Simulation summary

Task: estimate the DFT (LDA) result for O$_{4}$TaV (No. 65) (-1% equibiaxial strain in (100)).
Answer: total magnetic moment per atom 0.32 μB per atom

Q: What does DFT-PBE give for Mn5Pt2Pd3 (P2/m) (+3.6% biaxial strain in the (010) plane, other dimensions held)?
A: The total magnetic moment per atom is 2.25 μB per atom.

Q: What does AM05 give for FeNi$_{3}$ (No. 225)?
A: The total magnetic moment per atom is 1.09 μB per atom.
In the lab, FeNi3 (Pm-3m) shows a saturation moment per atom of 1.183 μB (magnetic induction).

Task: estimate the rev-vdW-DF2 result for ClFe$_{2}$P (No. 99) (uniaxial [110] strain of -2%).
Answer: total magnetic moment per atom 1.06 μB per atom

Q: What does DFT-PBE give for B2 NiMn (Pm-3m)?
A: The total magnetic moment per atom is 2.21 μB per atom.

Q: What does DFT-PBEsol give for ordered Ta$_{0.5}$Nb$_{0.5}$Co$_{2}$ (No. 166) (uniaxial [1$\bar{1}$00] strain of -2%)?
A: The total magnetic moment per atom is 0.04 μB per atom.

Q: What does PBE+D3(BJ) give for MoVS2Se2 (P3m1)?
A: The total magnetic moment per atom is 0.13 μB per atom.

Task: estimate the DFT-PBE result for Bi$_{2}$LaNd (No. 166) (-3% equibiaxial strain in (0001)).
Answer: total magnetic moment per atom 0.79 μB per atom

Q: What does HSEsol give for epsilon-LiO$_{5}$V$_{2}$?
A: The total magnetic moment per atom is 0.12 μB per atom.

Task: estimate the DFT (LDA) result for O$_{4}$TiV (No. 65).
Answer: total magnetic moment per atom 0.17 μB per atom

Task: estimate the DFT-r2SCAN result for CrF$_{6}$LiPt (No. 163).
Answer: total magnetic moment per atom 0.11 μB per atom

Task: estimate the RPBE result for Mn3Ni2AgP3 (Amm2).
Answer: total magnetic moment per atom 0.74 μB per atom